Crystal  Symmetry  Theory  Compression modulus [GPa]  experiment
K3Br2I  P-6m2, hexagonal  SevenNet-0 (machine-learned potential)  9  -
gray tin (Sn)  -  DFT (PBE)  36  bulk modulus = 42.6 GPa (α (diamond cubic))
MgHgSeTe  Pmm2, orthorhombic  PBEsol+D3  47  -
BaSrHfTiO6  P4_2/mmc, tetragonal  DFT (PBEsol)  176  -
MgHg2SeTe2  P3m1, trigonal  DFT (PBE)  36  -
TiTaGe2  R-3m, rhombohedral  MACE-MPA-0 (machine-learned potential)  143  -
KNbO3  Amm2, orthorhombic  DFT (PBE)  101  bulk modulus = 142 GPa (high-pressure X-ray diffraction)
Na3As  P6_3/mmc, hexagonal  DFT (PBEsol)  24  bulk modulus = 24.5 GPa (α)